Calculated properties

| Compound | Space group | System | Functional | Remark | Result | measured |
|---|---|---|---|---|---|---|
| scandium(III) sulfate | R-3c | - | DFT (r2SCAN) | - | total magnetic moment per atom 0.00 Bohr magnetons per atom | - |
| yttrium oxybromide | P4/nmm | - | r2SCAN+rVV10 | - | theoretical density 5.08 g/cm^3; energy relative to competing phases -109 meV per atom; atomisation energy per atom 6.16 eV atom⁻¹ | - |
| Rb2NiCoCl6 | P4/mmm | transition: Néel | r2SCAN+U+rVV10 fit to orders | - | mean-field Néel temperature T_N from energy mapping 410 K; Weiss temperature θ from a fit to spin-configuration energies -430 K; spin-wave bandwidth from exchange constants fitted to magnetic orderings 127 meV; magnon speed from a fit to the energies of magnetic configurations 33.3 km s⁻¹ | - |
| Rb3TaS4 | Pnma | - | DD-r2SCANH with spin-orbit coupling | - | theoretical Eg 5.01 eV | - |
| BaLaTa2N5 | P4/mmm | - | DFT (r2SCAN) | - | theoretical density 8.85 g/cm^3; energy relative to competing phases -42 meV per atom; atomisation energy per atom 6.56 eV atom⁻¹; Fermi-level density of states 0.08 per eV per atom | - |
| Rb2CrBr2Cl2 | Cmce | - | r2SCAN+rVV10 fit to orders | - | spin-wave bandwidth from exchange constants fitted to magnetic orderings 122 meV; Weiss temperature θ from a fit to spin-configuration energies 474 K | - |
| SmIrGe | Pnma | - | DFT (PBE) | 4f moments left out | total magnetic moment per atom 0.00 Bohr magnetons per atom | - |
| LiBaFeSe3 | C2/m | - | r2SCAN+rVV10 | - | energy relative to competing phases 36 meV per atom | - |
| ReOsAl3Si | P4/mmm | - | DFT (r2SCAN) | - | bulk modulus B 214 GPa | - |
| Mg9Ni4Al2O16 | P4/mmm | - | DFT (PBEsol) | - | maximum local magnetic moment 1.27 μB; volume magnetization μ0M 0.00 T | - |
| argyrodite-type Na6PS5I | - | - | r2SCAN+rVV10 | - | total magnetic moment per atom 0.00 Bohr magnetons per atom | - |
| orthorhombic indium monosulfide | - | start: r²SCAN | G0W0@r2SCAN | - | smallest vertical quasi-particle gap at the G₀W₀ level with an r²SCAN reference 2.51 eV; energy difference between the lowest direct and fundamental quasiparticle gaps (G₀W₀, r²SCAN starting point) 0.61 eV | smallest direct gap 2.45 eV (single crystal, 290 K, electroreflectance) |